r2SCAN0 gives AlPSSi in P3m1, #156 a calculated band gap of 2.50 eV. SevenNet-0 (machine-learned potential) gives FeRe2Sn3 in Cmmm, #65 an energy of formation of 0.18 eV per atom. HISS gives CaCu4La in Imm2, #44 (constrained to the CaLaAu4 lattice) a calculated band gap of 0.00 eV. GFN1-xTB (tight binding) predicts that Al5As2BiP2 in R3m, #160 (-1.5% (0001) biaxial strain) has a volume of 23.7 Å³ per atom. DFT (LDA) predicts that AlMgZn in Cmcm, #63 has a density of states within about 0.2 eV of the Fermi level of 0.340 states/eV per atom. DFT (r2SCAN) gives Sr2HfZrO6 in Pm a density of 4.841 g/cm³, a mean distance to the nearest neighbour of 2.057 Å, a lattice constant a of 6.010 Å, a lattice constant b of 3.902 Å, a lattice constant c of 8.451 Å and a β of the conventional cell of 110.5 °. hybrid DFT (HSE06) gives In3Al2P5 in I-4m2 (+2% biaxial strain in the (001) plane, other dimensions held) a calculated smallest direct gap of 1.944 eV. Experiment gives In3Al2P5 (alloy, P63mc) a band gap of 2.23 eV (nanostructure, 300 K, photoluminescence). DFT (r2SCAN) gives B2GaInN4 in I-42m, #121 (+1.6% (110) biaxial strain) a strain normal to the (110) plane of -0.786 %.